{"compound": "thallium indium disulfide-III", "method": "PBEsol", "remark": "without LO-TO splitting", "maximum zone-center phonon frequency (no LO-TO splitting) [1/cm]": 279}
{"compound": "CsCl-type YZn", "method": "AM05", "density of states within about 0.2 eV of the Fermi energy [states/eV per atom]": 1.129, "avg. Fermi velocity vF [10⁵ m/s]": 2.970}
{"compound": "zinc oxide (ZnO)", "system": "+2% uniaxial strain parallel to [0001]", "method": "LDA+U", "E_strain [meV per atom]": 1.981}
{"compound": "delafossite silver indium oxide", "system": "P = 10 GPa", "method": "PBEsol", "remark": "without LO-TO splitting", "maximum zone-center phonon frequency (no LO-TO splitting) [1/cm]": 660, "experimental value": "AgInO2 (3-layer polytype, R-3m) at ambient pressure: highest zone-centre phonon 614 cm⁻¹ (powder, Raman)"}